Calculated properties

[DFT (r2SCAN)] P2Rh2Y [No. 129], -1% uniaxial strain parallel to [001]: mean transverse strain = 0.362 %
[DFT (r2SCAN)] CoPt7 [Fm-3m], no spin (remark: doubtful): energy relative to the ferromagnetic start = 1357 meV per Co atom
[DFT-PBEsol] BaFeNiP2O8 [R3]: net moment = 0.5 μB/atom
[DFT (r2SCAN)] RuZn7 [No. 225], -1% uniaxial strain parallel to [001] (remark: doubtful): energy relative to the unstrained cell = 0.555 meV/atom
[HSE06+D3] ordered ZrS0.2Se1.8 [No. 156], biaxially strained by -3% in the (0001) plane: lattice constant a = 3.650 Å, lattice constant c = 31.73 Å, density = 5.439 g/cm³, mean distance to the nearest neighbour = 2.643 Å, shortest distance from Zr to its first shell of neighbours = 2.541 Å, longest distance from Zr to its first shell of neighbours = 2.671 Å
[DFT-PBEsol] InMnRh2 [No. 123]: volume = 15 Å³/atom
[DFT (r2SCAN)] Al3Pt7 [No. 12]: volume = 15 Å³/atom
[hybrid DFT (HSE06)] chalcopyrite cadmium tin phosphide, ε_biax = +2% in the (100) plane, all other strains zero: mean distance to the nearest neighbour = 2.564 Å, shortest distance from P to its first shell of neighbours = 2.544 Å, longest distance from P to its first shell of neighbours = 2.621 Å
[EAM (force field)] TaPt2Ni [I4/mmm], +2% uniaxial strain along [001] (remark: doubtful: it relaxed to a cell whose proportions differ from the given one's by over 8%): volume = 15 Å³/atom
[BEEF-vdW] HfS4V [No. 82]: density of states within about 0.2 eV of the Fermi level = 0.514 states/eV per atom, spin polarisation near the Fermi level = 99.99 %, largest spin moment on one atom = 0.953 μB
[DFT (r2SCAN)] IrPd3 [No. 194]: density of states within about 0.2 eV of the Fermi level = 1.758 states/eV per atom
[DFT (r2SCAN)] AlGa4Ir [No. 140], biaxially strained by -2.4% in the (001) plane: volume = 16 Å³/atom
[DFT (r2SCAN)] Al3N4Ti [No. 221], in the Al3InN4 lattice: density of states within about 0.2 eV of the Fermi level = 0.202 states/eV per atom, spin polarisation near the Fermi level = 16.92 %, largest spin moment on one atom = 0.289 μB
[hybrid DFT (HSE06)] AgLuTe2 [No. 166]: calculated smallest direct gap = 2.543 eV, hole mass (harmonic mean over directions) = 0.236 m_e
[HSE12] Ba2CdO3 [No. 139], in the Sr2CdO3 lattice: calculated band gap = 3.6 eV
[MS2] As2Cd2PSbSi2 [No. 5] (remark: doubtful: it includes the strain energy of another functional's geometry): energy of formation = 0.0 eV/atom
[DFT (r2SCAN)] Al2As3In4Sb3 [No. 115]: volume = 30 Å³/atom
[hybrid DFT (HSE06)] Bi2O2S (bismuth oxysulfide) [No. 58], at a pressure of 1.5 GPa (remark: doubtful: the cell's symmetry or starting geometry may have kept it from a lower structure): longest distance from S to its first shell of neighbours = 3.806 Å, change in volume = -3.468 %
[DFT (r2SCAN)] BaSb2Zn [No. 139], in the BaZnBi2 lattice: density of states within about 0.2 eV of the Fermi level = 0.155 states/eV per atom
[DFT (r2SCAN)] Co3FeTi12 [No. 12], ε_biax = -3% in the (001) plane, all other strains zero: mean distance to the nearest neighbour = 2.486 Å, shortest distance from Fe to its first shell of neighbours = 2.445 Å, longest distance from Fe to its first shell of neighbours = 2.671 Å
[DFT (LDA)] NaCl-type zinc(II) sulfide, R-3m before relaxation: calculated band gap = 0.0 eV; vs experiment: ZnS (β, F-43m): band gap = 3.54 eV (300 K)
[rVV10] PtSSe3Ta [No. 156]: calculated band gap = 0.0 eV
[DFT (r2SCAN)] Ga5NiU [No. 123] (remark: not the ground state; doubtful): volume = 17 Å³/atom; vs experiment: volume = 17.32 Å³/atom (diffraction)
[DFT (r2SCAN)] Ti (titanium) [No. 66]: density = 4.623 g/cm³, mean distance to the nearest neighbour = 2.782 Å, lattice constant a = 2.895 Å, lattice constant b = 4.985 Å, lattice constant c = 14.29 Å, mean distance from the Ti site to its 10 nearest neighbours = 2.846 Å; vs experiment: Ti (P63/mmc): density = 4.5 g/cm³ (298 K)
[MACE-MPA-0 (machine-learned potential)] Fe9Al2Si [P-3m1]: elastic constant C44 = 46.73 GPa, Poisson's ratio (Hill average) = 0.375, longitudinal speed of sound in a polycrystal = 5.834 km/s, transverse speed of sound in a polycrystal = 2.608 km/s, elastic Debye temperature = 386.4 K
[r2SCAN+D3(BJ)] Hf2Ti2SnS10 [C2/m], +2.4% biaxial strain in the (100) plane: hole mass (harmonic mean over directions) = 0.746 m_e, energy relative to the unstrained cell = 6.876 meV/atom, mean in-plane stress, positive in tension = 2.182 GPa
[r2SCAN+rVV10+SOC] Se2TaTe2Zr [No. 164], at a pressure of 1.5 GPa: volume = 25 Å³/atom
[WC] delafossite silver aluminum oxide [No. 166], -0.75% uniaxial strain parallel to [11-20]: calculated smallest direct gap = 2.885 eV
[DFT (r2SCAN)] ScCrO4 [I41/amd], no spin: lattice constant a = 6.789 Å, lattice constant c = 6.089 Å, density = 3.809 g/cm³, mean distance to the nearest neighbour = 1.771 Å
[DSH] Rb3NaAg2Bi2 [Pm]: calculated band gap = 1.2 eV
[r2SCAN+D3(BJ)] CS2 [Cmce], at 3 GPa: volume = 21 Å³/atom
[DFT-PBEsol] O6TeW [No. 143]: median energy of the optical transitions = 4.638 eV, energy relative to the R-3 order = -4.907 meV/atom